Calculated properties

gamma''-NbNi3
functional: DFT (r2SCAN)
atomic volume: 12.1 Å³/atom
measured: volume 12.14 Å³/atom (diffraction)

Y2BiO2 (I4/mmm)
functional: DFT-PBEsol
atomic volume: 19.6 Å³/atom

InSc3O6 (R-3)
functional: DFT (LDA)
atomic volume: 12.2 Å³/atom

CrCu3 (Fm-3m)
functional: vdW-DF-cx
remark: not the ground state
atomic volume: 12.1 Å³/atom

10H-SiC (P3m1), +0.5% uniaxial strain along [0001]
functional: SevenNet-l3i5 (machine-learned potential)
atomic volume: 10.5 Å³/atom
measured: unstrained SiC (P3m1): volume 10.34 Å³/atom (diffraction)

Ba2ZrSnO6 (Fm-3m)
functional: r2SCAN0
atomic volume: 14.2 Å³/atom

Sc3Cu2Zn (P4/mmm), +1% uniaxial strain along [110]
functional: rMS-RPBEl
atomic volume: 18.0 Å³/atom

BaSrIn4S4Se4 (C222), at 4 GPa
functional: PET-OMAD-S (machine-learned potential)
atomic volume: 25.3 Å³/atom

AlBrI2 (Cm)
functional: BEEF-vdW
atomic volume: 43.9 Å³/atom

CrGeS2 (R-3m)
functional: MACE-MPA-0 (machine-learned potential)
remark: not the ground state
atomic volume: 18.7 Å³/atom

CdHgZn2Se4 (R3m)
functional: Stillinger-Weber (force field)
atomic volume: 25.2 Å³/atom

CaRhNi (Imma)
functional: MS0
atomic volume: 16.3 Å³/atom

Ni2CuAl (Pmmm)
functional: DFT (LDA)
atomic volume: 10.8 Å³/atom

MgSr2Al7 (P-4m2)
functional: r2SCAN+D3(BJ)-ATM
atomic volume: 22.5 Å³/atom

InAlN2 (P3m1), +1.6% uniaxial strain along [1-100]
functional: DFT (r2SCAN)
atomic volume: 13.0 Å³/atom

Ir4Pt2NiRhAl4 (I4mm)
functional: DFT (LDA)
atomic volume: 13.3 Å³/atom

La2Sc4InGa5 (I4/mmm)
functional: r2SCAN+SOC
atomic volume: 21.8 Å³/atom

K2FeGeTe4 (I-42m), +0.5% uniaxial strain along [001]
functional: r2SCAN+rVV10
atomic volume: 31.8 Å³/atom

C54 TiSi2 (Fddd), -1.2% biaxial strain in the (001) plane
functional: hybrid DFT (HSE06)
atomic volume: 13.6 Å³/atom
measured: unstrained TiSi2 (Fddd): volume 14.14 Å³/atom (diffraction)

Ge3As4 (Fd-3m)
functional: LAK
atomic volume: 23.4 Å³/atom

MoPt4 (I4/m), +0.5% biaxial strain in the (001) plane
functional: MEAM (force field)
atomic volume: 14.9 Å³/atom

Sr6SnSiO2 (Fm-3m)
functional: optPBE-vdW
atomic volume: 26.8 Å³/atom

Sr2SeBr2 (C2/m)
functional: r2SCAN+D3(BJ)
atomic volume: 34.1 Å³/atom

NbNS (Immm)
functional: BEEF-vdW
atomic volume: 14.7 Å³/atom

MgPb4S5 (R3m)
functional: PET-OMAD-S (machine-learned potential)
atomic volume: 30.8 Å³/atom

TiVSi (P4/nmm), -1% uniaxial strain along [100]
functional: MACE-MPA-0 (machine-learned potential)
atomic volume: 14.3 Å³/atom

NaCuC2 (P4/mmm)
functional: r2SCAN+D4
atomic volume: 16.8 Å³/atom

La2LuSnN (P4/mmm)
functional: DFT (r2SCAN)
atomic volume: 24.9 Å³/atom

YTi2N3 (I4/mmm)
functional: SevenNet-0 (machine-learned potential)
atomic volume: 11.4 Å³/atom

NbRhCo2 (P4/mmm)
functional: hybrid DFT (HSE06)
atomic volume: 12.5 Å³/atom

ReIn (P6/mmm)
functional: HISS
atomic volume: 20.1 Å³/atom

WO3 (Pbcm), +1.5% uniaxial strain along [100]
functional: DFT (r2SCAN)
atomic volume: 14.0 Å³/atom
measured: unstrained WO3 (P21/c): volume 13.22 Å³/atom (diffraction)